Pd2GeSb [Pmc21] (on the lattice of Rh2GeSb) was studied in HISS+SOC, where its calculated E_gap equals 0.0 eV.
Ag5Sn [No. 189] was studied in r2SCAN+D3(BJ), where its calculated E_gap equals 0.0 eV.
orthorhombic LaGaO3 was studied in DD-RSH-CAM, where its calculated E_gap equals 6.8 eV. In experiments on it, the band gap is 4.4 eV.
Cs4RbCuO2Te [No. 123] was studied in GW (G₀W₀@r2SCAN), where its calculated E_gap equals 1.7 eV.
Within DD-RSH-CAM, AgBiSTe [No. 160] is found to have a calculated E_gap of 1.0 eV.
Within r2SCAN meta-GGA, LaTi2SnC [No. 123] is found to have a calculated E_gap of 0.0 eV.
Within r2SCAN+D3(BJ)-ATM, MgLu2O4 [No. 74] is found to have a calculated E_gap of 4.1 eV.
B8 AlAs (under uniaxial strain of +1% in the [0001] direction) was studied in BEEF-vdW, where its calculated E_gap equals 0.0 eV. Experimentally, unstrained AlAs (cubic, F-43m) has a band gap of 2.16 eV (indirect).
reidite (ZrSiO4) [No. 88] (under biaxial strain of +2.4% in the (001) plane, other dimensions fixed) was studied in GLLB-SC, where its calculated E_gap equals 7.2 eV. In the lab, unstrained ZrSiO4 (amorphous) shows a band gap of 6.0 eV.
GaAl5As6 [No. 21] (lattice parameters set to GaAl5P6 values) was studied in DFT (PBEsol), where its calculated E_gap equals 1.1 eV.
SnGe4C [No. 44] (under an applied pressure of 3 GPa) was studied in HSE06 hybrid DFT, where its calculated E_gap equals 0.0 eV.
Within r2SCAN+rVV10, AgZn2Ga [No. 160] (+3.38% [1-100]/[11-20] shear strain) is found to have a calculated E_gap of 0.0 eV.
Within CAM-B3LYP, P2Te3 [No. 12] is found to have a calculated E_gap of 2.8 eV.
Sr2SnO4 [No. 64] was studied in DFT (PBEsol), where its calculated E_gap equals 3.0 eV. In the lab, Sr2SnO4 (Cmce) shows an optical gap of 4.6 eV (roughly, at an unstated temperature, by optical absorption).
Hf2Cr3Mn [No. 166] (under uniaxial strain of +1.2% in the [11-20] direction) was studied in LDA (VWN), where its calculated E_gap equals 0.0 eV.
Within HSE06 hybrid DFT, ordered ZnS0.75Te0.25 [No. 160] is found to have a calculated E_gap of 1.2 eV.
Ca2AlSn3Ge4 [No. 8] was studied in r2SCAN meta-GGA, where its calculated E_gap equals 0.0 eV.
ordered Cd0.5Zn0.5S0.75Se0.25 [No. 6] was studied in DFT (PBEsol), where its calculated E_gap equals 1.2 eV.
ordered La2Ga2Se0.5S0.5 [No. 12] was studied in r2SCAN+rVV10, where its calculated E_gap equals 0.0 eV.
Ga2SSe2 [Imm2] (+2% biaxial strain in the (001) plane, other dimensions held) was studied in PBEsol+D3, where its calculated E_gap equals 1.1 eV.
Within evGW0@r2SCAN, Zn2CdHgS3Se [Pm] (+2.4% biaxial strain in the (001) plane, other dimensions held) is found to have a calculated E_gap of 1.5 eV.
α-MgSO4 was studied in HSE06 hybrid DFT, where its calculated E_gap equals 7.7 eV.
In2Al5As7 [I-4m2] was studied in HSE06 hybrid DFT, where its calculated E_gap equals 1.9 eV.
ordered Cd0.5Zn0.5S [No. 156] was studied in evGW@r2SCAN, where its calculated E_gap equals 2.9 eV.